Simulation summary

chalcopyrite BeSnP₂ (temperature: 300, grain: 20) was studied in r²SCAN, where its κL along c at 300 K (r2SCAN-BTE) equals 33.10 W m⁻¹ K⁻¹. Within r²SCAN, magnesium bismuthate in Pbcn, orthorhombic (temperature: 300, grain: 50) is found to have a κL along c at 300 K (r2SCAN-BTE) of 11.77 W m⁻¹ K⁻¹ and a fraction of bulk lattice thermal conductivity retained at a grain size of 50 nm at 300 K (r2SCAN) of 42 %. Sc₂SeS₂ in Immm, orthorhombic (temperature: 300, grain: 20) was studied in r2SCAN+rVV10, where its κL along c at 300 K (r2SCAN-BTE) equals 7.64 W m⁻¹ K⁻¹. When TiO2 (P42/mnm) is measured, the thermal conductivity is 9.3 W/(m K) (along c, 295 K, time-domain thermoreflectance). titanium(IV) oxide(B) (temperature: 300) was studied in r²SCAN, where its κL along c at 300 K (r2SCAN-BTE) equals 7.30 W m⁻¹ K⁻¹. Within r²SCAN, MgZr4N6 in C2/m (temperature: 300) is found to have a κL along c at 300 K (r2SCAN-BTE) of 5.82 W m⁻¹ K⁻¹. As measured, MgO (Fm-3m) has a thermal conductivity of 34.3 W/(m K) (298 K). Within r²SCAN, magnesium monoxide (temperature: 300) is found to have a κL along c at 300 K (r2SCAN-BTE) of 58.16 W m⁻¹ K⁻¹ and a lattice thermal conductivity enhancement on isotopic purification at 300 K (r2SCAN) of 14.0 %. Within r2SCAN+rVV10, Sc2O2Se in P-3m1 (temperature: 300) is found to have a κL along c at 300 K (r2SCAN-BTE) of 12.00 W m⁻¹ K⁻¹. Within r2SCAN+D4, W₂SeS₃ in P6̄m2, hexagonal (temperature: 300) is found to have a κL along c at 300 K (r2SCAN-BTE) of 0.99 W m⁻¹ K⁻¹. Within r²SCAN, beryllium telluride in P6₃mc, hexagonal (temperature: 300) is found to have a κL along c at 300 K (r2SCAN-BTE) of 44.94 W m⁻¹ K⁻¹. Within r²SCAN, diyttrium trisulfide in C2/m, monoclinic (temperature: 300) is found to have a κL along c at 300 K (r2SCAN-BTE) of 3.89 W m⁻¹ K⁻¹. NdRhTe in F-43m (temperature: 300) was studied in r2SCAN+rVV10, where its κL along c at 300 K (r2SCAN-BTE) equals 3.80 W m⁻¹ K⁻¹. BiCdI2 in P-3m1 (temperature: 300) was studied in r2SCAN+rVV10, where its κL along c at 300 K (r2SCAN-BTE) equals 0.25 W m⁻¹ K⁻¹.